Computed values

KGaTe2 (I-42d) by AM05 -> calculated direct band gap 1.427 eV
WSSe (P-6m2, hexagonal), under biaxial strain of -0.5% in the (0001) plane by optB88-vdW -> calculated direct band gap 0.896 eV; vs experiment: WSSe (alloy, P63/mmc): optical gap 1.77 eV (1 layer, micro-photoluminescence peak)
ZnMg₅Se₄Te₂ (P3m1, trigonal) by DD-RSH-CAM -> calculated direct band gap 2.291 eV
Ca₂SrUO₆ (R-3, rhombohedral) by HSE06 -> calculated direct band gap 4.210 eV
LaInHgS₃ (Cmcm, orthorhombic) by HSE06 -> calculated direct band gap 1.570 eV
BSb (P4₂/mnm, tetragonal) by r2SCANh -> calculated direct band gap 1.376 eV
C₁₀H₁₀Cl₂HgN₆O₂ (P-1, triclinic) by evGW@r2SCAN -> calculated direct band gap 6.011 eV
Ge4SSeTe2 (C2/m), on the lattice of Sn4SSeTe2 by vdW-DF2 -> calculated direct band gap 0.627 eV